Calculations on CaCuAs (calcium copper arsenide) (space group P-6m2, No. 187) with LDA yield a C13 of 28.76 GPa, a C33 of 114.4 GPa, a C44 of 34.94 GPa, a νH of 0.251, a longitudinal wave velocity of the polycrystalline aggregate of 5.202 km s⁻¹ and a transverse sound velocity vt of the polycrystalline aggregate of 3.001 km s⁻¹. With rev-vdW-DF2, we obtain for AuIn intermetallic (space group Pnma, No. 62) (under uniaxial strain of +3.6% in the [100] direction, other dimensions fixed) a D(E) averaged from about 0.2 eV below to about 0.2 eV above EF of 0.322 states/eV per atom. With PBEsol+DMFT, we obtain for Ti2Cu3 intermetallic (space group I4/mmm, No. 139) a largest screened d-shell local moment in the paramagnetic phase of 0.383 Bohr magnetons, a highest instantaneous on-site magnetic moment of the d electrons of 1.703 Bohr magnetons and a mass enhancement factor of 1.374. Calculations on B11 TiAu with HSE06 yield a D(E) averaged from about 0.2 eV below to about 0.2 eV above EF of 0.387 states/eV per atom and a mean Fermi velocity ⟨vF⟩ of 5.837 10⁵ m/s. With PBEsol, we obtain for InCuS2 (space group R-3m) a mean atomic volume of 22 Å³/atom. When InCuS2 (I-42d) is measured, the volume is 21.04 Å³/atom (diffraction). With PBEsol, we obtain for bcc Co a D(E) averaged from about 0.2 eV below to about 0.2 eV above EF of 1.483 states/eV per atom, a mean Fermi velocity ⟨vF⟩ of 3.213 10⁵ m/s, an electron spin polarization in an energy window around EF of -80.03 %, a largest local magnetic moment (spin contribution) of 1.778 Bohr magnetons and an E − E(Pm-3n) of 2.89 meV per atom. Experimentally, Co (Im-3m) has an ordered moment of 1.7 μB (film, for Co). Calculations on Sr3MnN3 (strontium manganese nitride) (space group P6_3/m, No. 176) (under biaxial strain of -0.5% in the (0001) plane) with PBEsol yield a mean atomic volume of 18 Å³/atom. With PBEsol, we obtain for CoPt3 intermetallic (space group P4/nmm, No. 129) a D(E) averaged from about 0.2 eV below to about 0.2 eV above EF of 1.374 states/eV per atom, an electron spin polarization in an energy window around EF of -15.17 % and a largest local magnetic moment (spin contribution) of 1.809 Bohr magnetons. As measured, CoPt3 (Cu3Au type, Pm-3m) has an ordered moment of 1.64 μB (for Co, atomically ordered). Calculations on BaSrSTe (space group R3m, No. 160) with HSE06 yield an electron band mass of 0.39 m₀. With HSE03+SOC, we obtain for Rh3Ni3Ru2Al8 intermetallic (space group P4/mmm, No. 123) (ordered, space group P4/mmm, 67% unlike pairs) a computed electronic band gap of 0.0 eV. With HSE06, we obtain for InCo2AsP (space group Fmm2, No. 42) a mean atomic volume of 14 Å³/atom. With PBEsol, we obtain for MgSnP2O8 (space group C2/m, No. 12) (under biaxial strain of +0.5% in the (010) plane) a mean atomic volume of 12 Å³/atom. Calculations on CrRhNi2 intermetallic (space group F222, No. 22) with r2SCAN (remark: doubtful) yield a reflectance R at λ = 589 nm of 64.28 %, a RI at 589 nm of 2.925, a 589 nm extinction coefficient of 4.165, a RI at 193 nm of 0.859 and a 193 nm extinction coefficient of 2.157. With LDA, we obtain for Pt4NiCu5 intermetallic (space group P4/mmm, No. 123) ((001)-plane biaxial strain: +2%, cell clamped out of plane) a net magnetic moment μ of 0.0 μB/atom. Calculations on Hf3Ni4Si4 (space group Immm) with vdW-DF2 yield a mean atomic volume of 15 Å³/atom. With optB88-vdW, we obtain for Nb3W2 intermetallic (space group C2/m, No. 12) a computed electronic band gap of 0.0 eV. With PBEsol, we obtain for Sr3AsClBr2 (space group P4/mmm) (+1% biaxial strain in the (001) plane, other dimensions held) a hole effective mass mh* harmonically averaged over directions of 0.355 m₀, a strain energy of 1.863 meV per atom and a mean in-plane stress (negative in compression) of 0.852 GPa. Calculations on C5H7N11O6 (space group P-1, No. 2) (at 4 GPa) with DD-r2SCANH yield a computed electronic band gap of 4.0 eV. Calculations on InTe (space group Pm-3m) (at 1.5 GPa) with mBEEF yield a D(E) averaged from about 0.2 eV below to about 0.2 eV above EF of 0.608 states/eV per atom and a mean Fermi velocity ⟨vF⟩ of 7.874 10⁵ m/s. With LDA, we obtain for Pt5Al7 (space group Amm2) a D(E) averaged from about 0.4 eV below to about 0.4 eV above EF of 0.339 states/eV per atom. Calculations on Fe3AlGe2 (iron aluminum germanide) (space group P6/mmm, No. 191) (ferromagnetic) with PBEsol+SOC yield a net magnetic moment μ of 0.7 μB/atom. With PBEsol, we obtain for GdNiSn4Ge2 (gadolinium nickel tin germanide) (space group R-3m, No. 166) a D_calc of 7.543 g/cm^3, an average nearest-neighbor distance ⟨dNN⟩ of 2.750 angstrom, a unit-cell edge length a of 4.604 angstrom, a unit-cell edge length c of 30.08 angstrom and a d_avg (Sn site to first-shell neighbours) of 2.927 angstrom. Calculations on K3MoO4 (potassium molybdenum oxide) (space group I-43m, No. 217) with PBEsol yield a mean atomic volume of 18 Å³/atom. With r2SCAN, we obtain for LaSnO2Br (space group I4mm, No. 107) an electron band mass of 0.48 m₀. With HSE06, we obtain for TaMoAuAl5 intermetallic (space group Pmm2, No. 25) a computed electronic band gap of 0.0 eV. Calculations on FeCo3Ni3 (space group R3m) with r2SCAN yield a mean atomic volume of 11 Å³/atom. Calculations on TiNbMn4 intermetallic (space group F-43m, No. 216) with TASK (remark: doubtful) yield a computed electronic band gap of 0.0 eV. Calculations on Y4Hf2As5P (space group Cm, No. 8) (+2.4% [010] uniaxial strain) with BEEF-vdW yield a computed electronic band gap of 0.0 eV. With rVV10, we obtain for XeBr2 (space group I4/mmm, No. 139) a mean atomic volume of 43 Å³/atom. With HSE06, we obtain for La2NiPtO6 (lanthanum nickel platinum oxide) (space group C2/m, No. 12) (spin spiral with a rotation angle of 120°) a largest local magnetic moment (spin contribution) of 1.675 Bohr magnetons. With AM05, we obtain for CuAsSe4 (space group C2/c, No. 15) (remark: doubtful: it includes the strain energy of another functional's geometry) an E − E(C2/m) of 62.36 meV per atom. With PBEsol, we obtain for BaCaZn2Sn2 intermetallic (space group Imm2, No. 44) (at 1 GPa) a computed electronic band gap of 0.0 eV.